Computed values

Formula  Symmetry  System  Functional  Remark  Result  experiment
SrSeO4  I4_1/amd  -  GW (G0W0@HSE06)  -  computed band gap 7.61 eV  -
ZrV2S5Se  Cm  -  HSE  -  computed band gap 0.00 eV  -
Cr3Si  Fm-3m  +0.8% uniaxial strain along [001]  GGA-PBEsol  -  volume 11.3 Å³ per atom  unstrained Cr3Si (Pm-3n): volume 11.81 Å³/atom (diffraction)
TiIrGe  F-43m  -  HSE  -  density of states within about 0.2 eV of the Fermi level 1.194 states/eV per atom; mean Fermi velocity 2.768 10⁵ m/s  -
Ag3Rh  P6_3/mmc  -  r²SCAN+SOC  -  computed band gap 0.00 eV  -
V2PdCuS4  P-3m1  -  DFT-LDA  -  density of states within about 0.2 eV of the Fermi level 0.428 states/eV per atom  -
PtLi2In  P4/mmm  -  GGA-PBEsol  -  resistivity times mean free path, ρλ (mean over directions) 10.10 10⁻¹⁶ Ω m²; resistivity times mean free path, ρλ (in the basal plane) 9.534 10⁻¹⁶ Ω m²; resistivity times mean free path, ρλ (along c) 11.44 10⁻¹⁶ Ω m²; Poisson's ratio (Hill average) 0.298; longitudinal speed of sound in a polycrystal 3.580 km/s; transverse speed of sound in a polycrystal 1.921 km/s  -
MgGa2S4  P-42m  -  PBEsol+D3(BJ)-ATM  -  shear modulus (Hill average) 23.23 GPa; Young's modulus (Hill average) 60.45 GPa; elastic constant C11 76.22 GPa; elastic constant C12 58.05 GPa; elastic constant C13 33.78 GPa  -
Al4NAs3  Amm2  +0.5% equibiaxial strain in (001)  SevenNet-l3i5 (machine-learned potential)  -  volume 19.6 Å³ per atom  -
HfZrSnC  P-3m1  -  HSE  -  computed band gap 0.00 eV  -
Mg2NiAg3  R-3m  -  GGA-PBEsol  -  bulk modulus 95 GPa  -
anti-CdI2-type Ti2O  -  -  GGA-PBEsol  without LO-TO splitting  highest zone-center phonon 505 cm⁻¹  -
AgTeF6  Fm-3m  -  HSE  -  Poisson's ratio (Hill average) 0.376  -
Cd2InGa3O8  R-3m  -  PET-OMAD-S (machine-learned potential)  -  lowest optical phonon at the zone centre (negative if imaginary) 106.7 cm⁻¹; mean lattice thermal conductivity at 300 K 10.67 W/(m K); lattice thermal conductivity across the c axis at 300 K 8.831 W/(m K); lattice thermal conductivity along the c axis at 300 K 14.35 W/(m K); mean lattice thermal conductivity at 300 K with a single isotope of each element 10.80 W/(m K)  -
In2Al2PSb3  R3m  -2% equibiaxial strain in (0001)  r²SCAN  -  lowest optical phonon at the zone centre (negative if imaginary) 29.01 cm⁻¹  -
MoFe4  Fmmm  -  EAM (force field)  -  volume 12.5 Å³ per atom  -